DFT results

CoNiGeSi (P2_1), -1.5% biaxial strain in the (010) plane by DFT (r2SCAN) -> calculated E_gap 0.00 eV
CaAl2ZrO6 (R32), at 4.5 GPa by DFT-PBEsol -> orientationally averaged effective hole mass (harmonic average) 0.972 m₀
HfSnS2Se2 (P3m1) by PET-OMat-S+D3(BJ) (machine-learned potential) -> cell volume per atom 23.7 Å^3/atom
Ga2AlAs3 (P3m1) by GLLB-SC -> calculated E_gap 1.43 eV
C (R-3) by DFT-PBEsol -> cell volume per atom 5.5 Å^3/atom; vs experiment: C (Fd-3m): volume = 5.67 Å³/atom (diffraction)
HfTaPd2Si4 (Pm), -1% biaxial strain in the (100) plane by DFT (r2SCAN) -> maximum first-shell bond length around palladium 2.807 Å, relative change in the (100) interplanar spacing 0.821 %
Al2AsSb (R3m) by WC -> calculated min. direct gap 0.502 eV
CaIrO3 (Cmcm), at 4 GPa by PET-OMat-S (machine-learned potential) -> cell volume per atom 11.4 Å^3/atom; vs experiment: CaIrO3 (Cmcm) at ambient pressure: volume = 11.34 Å³/atom (298 K, diffraction)
WMo2ReS8 (P-6m2), -1.2% biaxial strain in the (0001) plane by GFN1-xTB (tight binding) (remark: doubtful: it relaxed to a cell whose proportions differ from the given one's by over 8%) -> density of states N(E) averaged over approximately EF ± 0.4 eV 0.219 states/eV per atom, energy difference ΔE with respect to the unstrained lattice 3.365 meV per atom, average in-plane stress (tensile positive) -2.492 GPa
C49-TiSi2, +1.5% biaxial strain in the (001) plane, other dimensions held by DFT-PBEsol -> ⟨dNN⟩ 2.503 Å, min. Si–1NN distance 2.402 Å, maximum first-shell bond length around silicon 3.138 Å
V4FeS8 (F-43m) by DFT (r2SCAN) -> calculated E_gap 0.00 eV
RbTaO3 (Amm2) by DFT (r2SCAN) -> electron band mass 0.49 m₀